Calculated properties

* Hg2SSe [P3m1], -1.2% biaxial strain in the (0001) plane: Stillinger-Weber (force field) volume 26.2 Å³ per atom
* TlI-type AgCl [Cmcm]: PBEsol volume 19.3 Å³ per atom [experimental value: AgCl (Fm-3m): volume = 21.33 Å³/atom (diffraction)]
* Ni5Sc [P6/mmm]: PET-OMat-S (machine-learned potential) volume 12.8 Å³ per atom [experimental value: volume = 12.34 Å³/atom (diffraction)]
* SiO2 [P6222], -1% biaxial strain in the (10-10) plane: r2SCAN volume 13.5 Å³ per atom [experimental value: unstrained SiO2 (P6222): volume = 13.23 Å³/atom (diffraction)]